Simulation summary

## hexagonal Sn in P63/mmc, (11-20) biaxial strain, ε = +1.6%
PBEsol results
volume: 35.6 Å³/atom
expt.: unstrained Sn (I41/amd): volume 27.05 Å³/atom (diffraction)

## γ-CuTi-type AgZr
r²SCAN results
a-axis lattice constant: 3.481 Å
unit-cell edge length c: 6.604 Å
calculated density: 8.262 g cm⁻³
average nearest-neighbor distance: 2.908 Å
expt.: a = 3.468, c = 6.603 Å (diffraction)